According to SevenNet-l3i5 (machine-learned potential), NiZrHfGeSi (Cm) has a shear modulus (VRH average) of 66.09 GPa, a modulus of elasticity (Hill average) of 173.8 GPa, a highest Γ-point phonon frequency of the simulation cell of 396.6 cm⁻¹, a mixing enthalpy with respect to C2/m Hf2NiGeSi and C2/m Zr2NiGeSi of -1.522 meV atom⁻¹, a VRH Poisson's ratio of 0.315 and a v_L (polycrystal) of 5.296 km/s. At the GW (G0W0 from HSE06) level, indium orthovanadate (InVO4) (Cmcm) shows a calculated electronic band gap of 5.58 eV. According to r2SCAN, a (11-20)-oriented surface of CaHSBr (P63mc) (6.5 Å film) has a calculated minimum direct band gap of 4.476 eV. According to TM, CoCaO (P42/mmc) has a calculated electronic band gap of 0.00 eV. At the r2SCAN level, a (10-10)-oriented surface of NiPtY (P-62m) (17.6 Å film) shows an electronic DOS in a window of about ±0.2 eV centered on the Fermi energy of 0.616 states/eV per atom. At the r2SCAN+SOC level, Au4MgBa2Si3 (P-4m2) shows an electronic DOS in a window of about ±0.4 eV centered on the Fermi energy of 0.394 states/eV per atom. According to BEEF-vdW, a V_Al[0] center in AlZnPtRu (F-43m) (32-atom cell) has an electronic DOS in a window of about ±0.4 eV centered on the Fermi energy of 0.500 states/eV per atom. At the HSE06 level, a (1 0 0)-oriented surface of PdRhAs (P4/nmm) (3.9 Å film) shows a calculated electronic band gap of 0.00 eV. At the PBEsol level, a (0 1 0)-oriented surface of Mn2La2CGe2 (C2/m) (8.2 Å film) shows a magnetic moment of 0.45 μB per atom. At the DD-RSH-CAM level, a S_Se center in AgSe2NbO7 (Cmcm) (1 in 8) shows a calculated largest gap near E_F of 4.106 eV and a calculated energy of the lowest unoccupied state relative to the highest occupied state of 4.106 eV. Measurements on undoped AgSe2NbO7 (Cmcm) find a band gap of 3.12 eV (powder, 295 K, diffuse reflectance). At the optB88-vdW level, a (0 0 1)-oriented surface of Ni2Pt (Cmcm) (9.2 Å film) shows a magnetic moment of 0.59 μB per atom. According to r2SCAN, a (010)-oriented film of Zn5Pd (about 12 Å thick) has an electronic DOS in a window of about ±0.2 eV centered on the Fermi energy of 0.250 states/eV per atom. At the r2SCAN+rVV10 level, GaAl2Li4BSe8 (C2) (remark: doubtful: it includes the strain energy of another functional's geometry) shows a mixing enthalpy with respect to I-4 Li2AlBSe4 and I-4 Li2AlGaSe4 of 8.568 meV atom⁻¹. At the r2SCAN level, Mg substituting for Ag (site 2 of 4) in Ag4Cu5 (P3m1) (3.57% Mg) shows an a of 2.749 Å, a cell length c of 19.57 Å, an avg. dopant–NN distance (12 neighbors) of 2.846 Å and a ΔV/V (per-atom volumes) of -0.022 %. According to optPBE-vdW, a Zn_Au[0] center (4-fold site) in SnZn4Au3Ba2 (C222) (30-atom cell) has an electronic DOS in a window of about ±0.4 eV centered on the Fermi energy of 0.494 states/eV per atom. At the HISS level, a (1 1 0)-oriented surface of lithium metagallate (LiGaO2) (I-42d) (9.5 Å film) shows a calculated electronic band gap of 5.29 eV. Experiment gives LiGaO2 (Pna21) an optical gap of 5.6 eV (at an unstated temperature, on a sample made by ion exchange). According to MACE-MPA-0 (machine-learned potential), a V_Ir[0] center (next to 8 Ir and 5 Si) in CoIr3Si2 (Pmc21) (24-atom cell, from the pure elements) has a defect formation energy of 0.81 eV. According to r2SCAN, a (1 1 0)-oriented surface of α-zirconium monosilicide (Pnma) (5.0 Å film) has an E_vac − E_F of 4.15 eV. At the HSE06 level, Ti2Nb2In (C2/m) (remark: doubtful: it includes the strain energy of another functional's geometry) shows an E_form of -0.05 eV/atom. At the GAM level, a (1 1 0)-oriented surface of AlAu4Y5 (P4/mmm) (7.5 Å film) (remark: doubtful: it includes the strain energy of another functional's geometry) shows a γ_surf of 1.12 J/m². According to MACE-MPA-0 (machine-learned potential), a V_Ge[0] center (5-fold site) in NiPt4Ba2Ge3 (P-4m2) (30-atom cell, from the pure elements) has a defect formation energy of 1.35 eV. At the HSE06 level, Hg substituting for Ga (next to 1 Se and 3 Te) in Ga2SeTe2 (Cm) (1 in 12) shows a calculated largest gap near E_F of 0.550 eV and a calculated energy of the lowest unoccupied state relative to the highest occupied state of 0.000 eV. Experiment gives undoped Ga2SeTe2 (defect zincblende, vacancies without long-range order, F-43m) a band gap of 1.27 eV (optical transmission and reflectance). According to r2SCAN, the (110) surface of CoPtCu (P4mm) (3.8 Å film) has an E_vac − E_F of 5.02 eV. At the PBEsol level, magnesium diazide (MgN6) (Fddd) (remark: doubtful: it relaxed to a cell whose proportions differ from the given one's by over 8%) shows a v_t (polycrystal) of 2.110 km/s and a Debye temperature (elastic) of 267.8 K.